Computed values

| crystal | symmetry | case | measured | theory | mean atomic volume [Å³/atom] |
|---|---|---|---|---|---|
| Al$_{4}$SbPAs$_{2}$ | No. 6 | -1% biaxial strain parallel to (001) | - | GFN1-xTB (tight binding) | 22.1 |
| Cr3Si | Pm-3n | - | volume = 11.81 Å³/atom (diffraction) | PET-OMat-S (machine-learned potential) | 11.5 |
| HfSe2 | P63/mmc | - | - | optB88-vdW | 25.8 |
| Cu$_{2}$CdSnO$_{4}$ | No. 12 | - | - | PBE | 14.4 |